Q: What does PET-OMAD-S (machine-learned potential) give for intermetallic V4Nb in R-3m, No. 166 (under an applied pressure of 12 GPa)?
A: The volume is 13 Å³/atom.

Task: estimate the PBEsol result for indium(II) oxide in I4/mmm, No. 139 ((001)-plane biaxial strain: -1%).
Answer: volume 18 Å³/atom

Q: What does HISS+SOC give for Pt4ScHfMg2Sr2 in C222, No. 21?
A: The volume is 22 Å³/atom.

Task: estimate the LDA+U result for sodium vanadium oxide (Na3VO8) in I-42m, No. 121.
Answer: volume 11 Å³/atom

Q: What does PBEsol give for thorium osmium hydride (ThOsH6) in R-3m, No. 166 (under an applied pressure of 2 GPa)?
A: The volume is 8 Å³/atom.

Q: What does PBEsol give for cesium silver arsenide (Cs2AgAs) in Cmcm, No. 63 ((001)-plane biaxial strain: +4.5%)?
A: The volume is 37 Å³/atom.

Task: estimate the r2SCAN result for barium iridium antimonide (BaIr2Sb2) in I4/mmm, No. 139.
Answer: volume 25 Å³/atom

Q: What does PBEsol give for cubic dimagnesium germanide?
A: The volume is 21 Å³/atom.

Q: What does HSE06 give for ZnAg2GeS2Se2 in Fmm2, No. 42?
A: The volume is 23 Å³/atom.

Task: estimate the PBEsol result for intermetallic LaAu2AgZn2 in P-3m1, No. 164.
Answer: volume 19 Å³/atom

Task: estimate the BEEF-vdW result for intermetallic TaNbRuCu in P2/m, No. 10.
Answer: volume 16 Å³/atom

Task: estimate the r2SCAN result for Al2NiIr2FeTi2 in P-4m2, No. 115.
Answer: volume 13 Å³/atom

Task: estimate the HSE06+D3(BJ) result for AsSbOS2 in P4/nmm.
Answer: volume 18 Å³/atom

Q: What does PET-OMAD-S (machine-learned potential) give for barium tin telluride (BaSn2Te3) in P-3m1, No. 164?
A: The volume is 35 Å³/atom.

Q: What does SevenNet-l3i5 (machine-learned potential) give for Ca2ZrTiN4 in P4mm?
A: The volume is 15 Å³/atom.

Task: estimate the vdW-DF-C09 result for intermetallic Ta9Sn2Pb in C2/m, No. 12 ((100)-plane biaxial strain: -3.6%).
Answer: volume 18 Å³/atom

Q: What does PBEsol give for barium zirconium nitride (BaZrN2) in P4/nmm, No. 129?
A: The volume is 18 Å³/atom.

Task: estimate the PBEsol result for Sn2Pb3S2Se3 in R3m, No. 160.
Answer: volume 26 Å³/atom

Task: estimate the rigid-ion Morse (force field) result for calcium zinc oxide (Ca3ZnO4) in Cmmm, No. 65.
Answer: volume 13 Å³/atom

Q: What does PET-OMat-S (machine-learned potential) give for ScSnIO6 in P312 (-1.2% biaxial strain in the (0001) plane)?
A: The volume is 15 Å³/atom.

Task: estimate the r2SCAN result for Li3H2At in I4/mmm, No. 139.
Answer: volume 15 Å³/atom

Q: What does PET-OMAD-S (machine-learned potential) give for BiNbO4 in I41/amd?
A: The volume is 16 Å³/atom.
In the lab, BiNbO4 (P-1) shows a volume of 13.55 Å³/atom (diffraction).

Q: What does PET-OMat-S (machine-learned potential) give for intermetallic Au2AgSn in P4/mmm, No. 123?
A: The volume is 20 Å³/atom.

Task: estimate the MACE-MPA-0 (machine-learned potential) result for Zn2Cd4SeS3Te2 in C2, No. 5.
Answer: volume 28 Å³/atom